Computed values

GLLB-SC predicts that Zn$_{4}$SSe$_{2}$Te (P3m1) has a theoretical minimum vertical band gap of 0.951 eV.
PBEsol gives rock-salt tin telluride (remark: without LO-TO splitting) a highest phonon wavenumber at q = 0 (without LO–TO splitting) of 35 cm^-1. In experiments on SnTe (Fm-3m), the zone-centre TO phonon is 3.2 meV (rock salt, 4 K).
PBEsol gives K2TeBr3I3 (R3m) a ΔH$_{f}$ of -1.03 eV per atom.
MACE-MPA-0 (machine-learned potential) gives Cu$_{2}$AuSb (F$\bar{4}$3m) a ΔH$_{f}$ of 0.17 eV per atom.
MACE-MPA-0 (machine-learned potential) predicts that CFTSe (Fmm2) (-2.4% biaxial strain in the (100) plane) has an elastic strain energy of 7.349 meV per atom and an average in-plane stress (tensile positive) of -2.070 GPa.
MEAM (force field) predicts that Fe$_{3}$Co$_{2}$Ni$_{7}$ (P$\bar{4}$m2) has a bulk modulus B$_{0}$ of 193 GPa.
PBEsol gives gallium nitride a volume per atom of 11.4 Å³ per atom. As measured, it has a volume of 11.52 Å³/atom (diffraction).
PBE gives phosphorus pentasulfide (Fdd2) (remark: doubtful) a hole effective mass (harmonic mean over directions) of 1.448 mₑ.